At the HSEsol level, the (112̄0) facet of ScCuS₂ (P3m1) (9.3 Å thick) shows a conduction band minimum below the vacuum level of 3.53 eV.
According to r²SCAN+D3(BJ)-ATM, 3R-MoS₂ (R3m) has an orientationally averaged effective hole mass (harmonic average) of 0.748 mₑ. When MoS2 (2H, P63/mmc) is measured, the hole mass is 0.8 m_e (in the basal plane, 20 K, ARPES).
At the DFT (PBEsol) level, β-Mg₂P₂O₇ (C2/m) shows a cell volume per atom of 10.7 A^3/atom. Experimentally, it has a volume of 10.69 Å³/atom (diffraction).
According to PET-OMat-S (machine-learned potential), the (110) surface of PtNi3 (P4/mmm) (7.4 Å film) has an E_surf of 2.17 J/m².
According to DFT (PBE), the (001) facet of rock-salt TaC (4.5 Å thick) has an E_vac − EF of 3.26 eV. Experimentally, it has a work function of 4.3 eV ((001) face, experiment quoted from Aizawa).
According to AM05, a neutral vacancy on the Mg sublattice in half-Heusler LiMgBi (relative to the pure elements, supercell of 24 atoms) has a ΔEf of 1.82 eV.
According to HSEsol, a neutral Ga-on-Al antisite (site 2 of 4) in GaAl4Sb5 (R3m) (40-atom cell) has a theoretical widest band gap in the vicinity of the Fermi level of 1.268 eV and a theoretical HOMO-LUMO gap of 1.268 eV. Experimentally, Al0.8Ga0.2Sb (alloy, F-43m) has a band gap of 1.49 eV (300 K, cast ingot, p-type 8.6e17 to 2.8e18 cm-3, optical).
At the DFT-LDA level, the (11-20) surface of Ca2N (R-3m) (5.3 Å film) (remark: doubtful: it includes the strain energy of another functional's geometry) shows an E_surf of 0.98 J/m².